Computed values

Crystal, Symmetry, Case, Functional, Result, experimental value
SnS, P4/nmm, -, PBEsol, formation energy per atom -0.47 eV/atom, SnS (Pnma): formation enthalpy -100 kJ/mol
Mo2CrIr5, Amm2, "neutral Ir vacancy (site 3 of 3), 32-atom cell", PBEsol, electronic DOS in a window of about ±0.4 eV centered on the Fermi energy 0.767 states/eV per atom, -
Mg2Cd4Se3Te3, Cm, "neutral Cd vacancy (site 1 of 4), 36-atom simulation cell, with respect to the elemental phases", PBEsol, E_f 2.81 eV, -
Fe3B4 (010), Immm, slab thickness = 7.4 Å, PBEsol, electronic DOS in a window of about ±0.2 eV centered on the Fermi energy 0.609 states/eV per atom; spin polarization near EF -42.63 %; largest local spin magnetic moment μ_spin 1.386 μB, -
ordered AlAs0.5Sb0.5, P3m1, "neutral Sb vacancy (site 1 of 2), 32-atom simulation cell, with respect to the elemental phases", r²SCAN, E_f 3.66 eV, -
Hf2IrNi3Si4, P-4m2, "Co substituting for Ni (8-fold site), sublattice concentration 1/12", r2SCAN+rVV10, energy of substitution 0.04 eV, -
CoPd, P-6m2, "Ni substituting for Pd (site 1 of 2), doped with 6.25% nickel", MS1, electronic DOS in a window of about ±0.4 eV centered on the Fermi energy 0.696 states/eV per atom; spin polarization near EF -47.22 %; net μ_spin per cell 35.42 μB; largest local spin magnetic moment μ_spin 2.161 μB, -
YTiF6 (001), Fm-3m, slab thickness = 8.2 Å, r²SCAN, net spin moment 0.12 μB per atom, -